Calculated properties

CLiNSe (Pnma)
functional: DFT-r2SCAN
mean atomic volume: 17 Å³/atom

As₄Ga₂Sr₃ (C2/c)
functional: r2SCAN+rVV10
mean atomic volume: 27 Å³/atom

Cl₂CrCsF (P3₁21)
functional: DFT-r2SCAN
mean atomic volume: 23 Å³/atom

Au₃Na₂RbSb₂ (R3̄m)
functional: DFT-r2SCAN
mean atomic volume: 27 Å³/atom

COTi₂ (R3̄m)
functional: DFT-r2SCAN
mean atomic volume: 10 Å³/atom

S₆Ti₂Zr (P3̄1m)
functional: r2SCAN+rVV10
mean atomic volume: 20 Å³/atom

Ga₄Zr (P4/mmm), spin polarization neglected
functional: DFT-PBE
mean atomic volume: 18 Å³/atom

Y3Rh8B6 (Fmmm)
functional: DFT-r2SCAN
mean atomic volume: 13 Å³/atom

PaURu2 (F-43m)
functional: DFT-PBE
mean atomic volume: 18 Å³/atom

CoPZr (Pnma)
functional: DFT-PBE
mean atomic volume: 14 Å³/atom

ClF₂Rb (I4/mcm)
functional: r2SCAN+rVV10
mean atomic volume: 20 Å³/atom

C₃CsMnN₃ (Fm3̄m)
functional: DFT-r2SCAN
mean atomic volume: 17 Å³/atom
experimental value: volume 18.64 Å³/atom (293 K, diffraction)